Mg2Cd2Zn3Te7 (R3m, no. 160)
functional: DFT-PBE
ΔEf: -0.56 eV per atom

PtIrNiAl (R3m, no. 160)
functional: optB88-vdW
ΔEf: -0.30 eV per atom

Rb4TiSe4 (P-43m, no. 215)
functional: optB88-vdW
remark: doubtful: it includes the strain energy of another functional's geometry
ΔEf: -1.27 eV per atom

B2 AlRu (Pm-3m, no. 221)
functional: DFT-r2SCAN
ΔEf: -0.73 eV per atom
lab value: formation enthalpy -120 kJ/mol

ScGaSe2Te (R3m, no. 160)
functional: PBE+D3(BJ)
ΔEf: -0.93 eV per atom

ScGa2AlO6 (P-6m2, no. 187)
functional: r2SCAN+rVV10
ΔEf: -2.68 eV per atom

CdCu5O6 (P3m1, no. 156)
functional: MACE-MPA-0 (machine-learned potential)
ΔEf: -0.63 eV per atom

W4PI (P4mm)
functional: MACE-MPA-0 (machine-learned potential)
remark: doubtful: it includes the strain energy of another functional's geometry
ΔEf: 0.22 eV per atom

Ho5Co2Bi (I4/mcm, no. 140)
functional: DFT-PBE
ΔEf: -0.36 eV per atom

Ge2Au2Te5 (P-3m1)
functional: MACE-MPA-0 (machine-learned potential)
remark: doubtful: it includes the strain energy of another functional's geometry
ΔEf: -0.07 eV per atom

Ce4AuPdCu2 (Pmmm, no. 47)
functional: SevenNet-0 (machine-learned potential)
remark: doubtful: it relaxed to a cell whose proportions differ from the given one's by over 8%
ΔEf: -0.34 eV per atom

BAs (P63/mmc)
functional: DFT-PBE
remark: doubtful: it includes the strain energy of another functional's geometry
ΔEf: 0.38 eV per atom

W2SSe3 (Pmm2)
functional: DFT (LDA)
remark: doubtful: it includes the strain energy of another functional's geometry
ΔEf: -0.71 eV per atom

ZrVSiGe (Pmm2, no. 25)
functional: PET-MAD-S 1.6 (machine-learned potential)
ΔEf: -0.38 eV per atom

Pt2PdNiGe4 (Pm, no. 6)
functional: DFT-PBEsol
ΔEf: -0.48 eV per atom

wurtzite BP (P63mc)
functional: PET-OMat-S+D3(BJ) (machine-learned potential)
ΔEf: -0.45 eV per atom
lab value: BP (F-43m): formation enthalpy -115 kJ/mol, or -0.598 eV per atom (give or take 0.024, from β-rhombohedral boron and white phosphorus, at 298 K, by fluorine combustion calorimetry)